Formula & Symmetry & System & Functional & Remark & Result & measured \\
\hline
Mg2TiSiO6 & R3 & - & mBJ & doubtful & directionally averaged hole effective mass (harmonic mean) 1.944 m₀ & - \\
TiSnS4 & - & atomically thin sheet, biaxially strained in plane by +1.2% & GGA-PBE & - & mean nearest-neighbour distance 2.494 Å; separation of the outermost nuclei along the surface normal 2.867 Å; shortest S–neighbor distance in the first coordination shell 2.461 Å; largest S–ligand distance in the first coordination shell 2.640 Å & - \\
GeSiO4 & Ima2 & - & HSE06@PBE & - & computed direct gap E_g,dir 5.837 eV & - \\
FeTl2F8 & P21/c & - & PBE+U & - & magnetization M 0.44 μ_B/atom & - \\
Lu2ScTl9 & P-3m1 & - & GGA-PBEsol & doubtful: it includes the strain energy of another functional's geometry & E_f -0.18 eV atom⁻¹ & - \\
CoZnTe2 & P-4m2 & (001) in-plane biaxial strain of +3%, no out-of-plane cell relaxation & r2SCAN meta-GGA & - & magnetization M 0.00 μ_B/atom & - \\
B2 ruthenium monosilicide & - & - & GGA-PBEsol & - & mean atomic volume 12.4 Å^3/atom & - \\
WMoS2Se2 & P3m1 & biaxial ε_∥ = -1%, (0001) plane & HSE06@PBE & - & computed direct gap E_g,dir 2.256 eV & WMoS2Se2 (alloy, P63/mmc): optical gap 1.74 eV (nanostructure, UV-Vis absorbance) \\
Hf2TiGeO8 & P2 & uniaxial strain ∥ [001]: -1.5% & r2SCAN meta-GGA & - & mean atomic volume 12.3 Å^3/atom & - \\
matlockite (PbFCl) & P4/nmm & - & AM05 & without LO-TO splitting & maximum zone-center phonon frequency (no LO-TO splitting) 284 1/cm & - \\
FeRu & P4/mmm & uniaxial [100] strain of +1%, laterally clamped & PBE+D2 & doubtful & computed band gap E_g 0.00 eV & - \\
MnS & R-3m & +1.6% uniaxial strain along [0001] & r2SCAN meta-GGA & - & computed band gap E_g 1.64 eV & - \\
InGaAlP3 & P3m1 & - & PET-MAD-S 1.6 (machine-learned potential) & - & C44 33.63 GPa & - \\
Sc2InN3 & I4/mmm & biaxial ε_∥ = -1%, (001) plane & HSE03 & - & computed direct gap E_g,dir 1.422 eV & - \\
CuPt-ordered In2PAs & - & - & GFN1-xTB (tight binding) & - & mean atomic volume 27.2 Å^3/atom & - \\
HfMoN2 & P-3m1 & - & revTPSS & - & electronic DOS in a window of about ±0.2 eV centered on the Fermi energy 0.280 states/eV per atom; average Fermi velocity 3.914 10⁵ m/s & - \\
Mo2S3Se & - & atomically thin sheet, biaxially strained in plane by +2% & GGA-PBEsol & - & computed direct gap E_g,dir 1.527 eV & - \\
rock salt yttrium monoarsenide & Fm-3m & at the lattice parameters of YP & SevenNet-l3i5 (machine-learned potential) & - & B_0 107 GPa & - \\
GaInAsSb & P3m1 & - & DFT-LDA & - & mean atomic volume 27.6 Å^3/atom & - \\
magnesium germanium nitride & R3m & biaxial ε_∥ = -2%, (0001) plane & GGA-PBE & without LO-TO splitting & maximum zone-center phonon frequency (no LO-TO splitting) 818 1/cm & - \\
La2IrIn8 & P4/mmm & biaxial ε_∥ = +1.2%, (001) plane & r2SCAN meta-GGA & - & electronic DOS in a window of about ±0.4 eV centered on the Fermi energy 0.392 states/eV per atom; E_strain 3.063 meV/atom; direction-averaged in-plane stress σ_ip (positive for tension) 1.529 GPa & - \\
RuZrMo4N6 & P3m1 & -1% uniaxial strain along [1-100] & PBE+rVV10L & - & electronic DOS in a window of about ±0.4 eV centered on the Fermi energy 0.547 states/eV per atom & - \\
Co4Al3Fe & P4/mmm & ordered P4/mmm structure with 50% unlike-atom pairs & EAM (force field) & - & E − E(Im-3m ordering) -6.692 meV/atom & - \\
Pt3Ge2 & Cmcm & uniaxial strain ∥ [010]: +2.4% & GGA-PBEsol & - & cell length a 3.421 Å; length of lattice vector b 12.46 Å; lattice constant c 7.537 Å; crystal density 15.10 g/cm^3; mean nearest-neighbour distance 2.554 Å; shortest Pt–neighbor distance in the first coordination shell 2.538 Å & - \\
Pd2GeSi & P21 & +1.5% biaxial strain in the (100) plane & GGA-PBEsol & - & mean atomic volume 15.1 Å^3/atom & - \\
VSi & Amm2 & +1% uniaxial strain along [001] & r2SCAN meta-GGA & - & electronic DOS in a window of about ±0.2 eV centered on the Fermi energy 0.516 states/eV per atom; average Fermi velocity 4.707 10⁵ m/s & - \\
Ti3Co3Ge2Si & P-62m & -4.5% biaxial strain in the (0001) plane & DFT-LDA & - & magnetization M 0.00 μ_B/atom & - \\
GeBi4Te7 & P-3m1 & - & DFT-LDA & - & computed direct gap E_g,dir 0.335 eV & band gap 0.17 eV (layered, alternating Bi2Te3 quintuple and GeBi2Te4 septuple layers, PbBi4Te7 type, single crystal, 23 K, ARPES) \\
LaLuSc2O6 & P4/mmm & - & SevenNet-0 (machine-learned potential) & without LO-TO splitting & maximum zone-center phonon frequency (no LO-TO splitting) 781 1/cm & - \\
L12 Co3Pt & - & P = 10 GPa & GGA-PBEsol & - & lowest optical phonon frequency at Γ (imaginary shown as negative) 135.2 1/cm & - \\
In2AlPSb2 & Cm & - & GGA-PBE & - & cell length a 14.61 Å; length of lattice vector b 4.404 Å; lattice constant c 12.49 Å; crystal density 4.831 g/cm^3; mean nearest-neighbour distance 2.646 Å; angle β between the conventional lattice vectors a and c 114.7 deg & - \\
Mo5Ge3 & I4/mcm & biaxial ε_∥ = +0.8%, (001) plane & GGA-PBE & - & mean atomic volume 15.4 Å^3/atom & - \\